First-principles data

* theta-Al2O3 (C2/m), (100) facet, t_film = 11.6 Å: HSE06+D3(BJ) computed direct band gap 6.107 eV [observed: bulk Al2O3 (R-3c): band gap = 8.8 eV]
* chalcopyrite MgSiAs2 (I-42d): r²SCAN+rVV10 computed direct band gap 1.474 eV [observed: optical gap = 1.83 eV (at an unstated temperature)]
* rock-salt CaSe (Fm-3m), (110) surface, 8.4 Å film: GGA-PBEsol computed direct band gap 2.151 eV [observed: bulk CaSe (Fm-3m): smallest direct gap = 4.9 eV]
* BiSbS3 (R3m), free-standing 2D crystal, layer number N = 1: HSE06 computed direct band gap 1.700 eV
* BiNbLi2O6 (R-3): PBE0@PBE computed direct band gap 3.616 eV
* ordered Cd0.5Hg0.5Se (Pmn2_1), (100) facet, t_film = 11.0 Å: GGA-PBE computed direct band gap 0.894 eV
* NbLiO3, (0001) surface slab, ~9 Å thick, outermost Li replaced by K: HSE06@PBE computed direct band gap 4.220 eV
* AgLiTe (F-43m): HSE06@PBE computed direct band gap 1.638 eV
* SC16 GaAs, (110) facet, t_film = 12.2 Å: GGA-PBEsol computed direct band gap 0.214 eV [observed: bulk GaAs (F-43m): band gap = 1.4 eV (300 K)]
* Si2N2O (Cmc21), (110) surface, 4.7 Å film: GGA-PBEsol computed direct band gap 3.546 eV
* ordered Ca0.5Ba0.5S (R-3m), (11-20) facet, t_film = 6.3 Å: WC computed direct band gap 1.405 eV
* monoclinic AlNbO4 (C2/m), (100) surface, 11.7 Å film: HSE06 computed direct band gap 4.898 eV
* α-cristobalite-like CO2, (100) facet, t_film = 8.2 Å: HSE06@PBE computed direct band gap 7.385 eV
* rock-salt CsF, (110) facet, t_film = 4.3 Å: HSE06 computed direct band gap 5.783 eV
* ZrSi3O8 (Cmmm): HSE06@PBE computed direct band gap 5.106 eV
* Tl2O (R-3m), sheet, 4 layers: LDA (VWN) computed direct band gap 0.790 eV
* TlBiSeTe (R3m), (11-20) surface, 6.5 Å film: HSEsol (remark: doubtful: the step to a band edge, which was taken from another method's bands, may not hold here) computed direct band gap 0.507 eV
* CsCl-type RbBr (Pm-3m), (110) facet, t_film = 17.3 Å: PBE0@PBE computed direct band gap 5.633 eV [observed: bulk RbBr (rocksalt, Fm-3m): band gap = 7.4 eV]
* zircon-type VLuO4 (I4_1/amd), (110) facet, t_film = 10.0 Å: r²SCAN computed direct band gap 3.063 eV [observed: bulk VLuO4 (I41/amd): band gap = 3.76 eV (optical absorption)]
* Sn3S2Se4 (C2/m), free-standing 2D crystal, 2-layer slab: HSE06@PBE computed direct band gap 1.525 eV
* SnGeSSe (Pm), free-standing 2D crystal, 2-layer slab: HSE06@PBE computed direct band gap 1.622 eV
* Al2In3P2As3 (R3m), (11-20) facet, t_film = 4.1 Å: HSE06 computed direct band gap 2.700 eV
* emplectite BiCuS2, (100) facet, t_film = 12.3 Å: GGA-PBEsol computed direct band gap 0.584 eV [observed: bulk BiCuS2 (Pnma): band gap = 1.65 eV (approximate value)]
* SnGeSeTe (Pm), free-standing 2D crystal, layer number N = 1: HSE06@PBE computed direct band gap 0.934 eV
* PbSnS2, (110) surface slab, ≈12-Å-thick layer, film plane {100} in the underlying cubic frame, outermost Pb exchanged for Mg: HSE06@PBE computed direct band gap 1.540 eV
* AlLaO3 (I4/mcm), (100) facet, t_film = 5.4 Å: PW91 computed direct band gap 3.814 eV [observed: bulk AlLaO3 (R-3c): band gap = 5.6 eV (single crystal, optical measurement)]
* SnSb2Te4 (R-3m), free-standing 2D crystal, layer number N = 1: r²SCAN+rVV10 computed direct band gap 0.856 eV
* KSbS2 (C2/c), (001) surface, 5.9 Å film: GGA-PBE computed direct band gap 1.524 eV [observed: bulk KSbS2 (C2/c): band gap = 1.67 eV (polycrystal, 300 K, database entry flagged as not calculated)]
* Ga2Al2P3Cl3 (C2), (100) surface, 20.5 Å film: HSE06@PBE computed direct band gap 2.057 eV
* ordered Hf0.5Zr0.5S2 (C2/m): vdW-DF-cx computed direct band gap 0.894 eV
* hexagonal GaP, (10-10) facet, t_film = 6.6 Å: GGA-PBE computed direct band gap 1.654 eV [observed: GaP (P63mc): band gap = 2.19 eV (nanostructure, film, 10 K, photoluminescence excitation)]
* 4H-SiC (P6_3mc): PBEsol+D3 computed direct band gap 3.244 eV [observed: SiC (3C, F-43m): smallest direct gap = 6.0 eV (298 K)]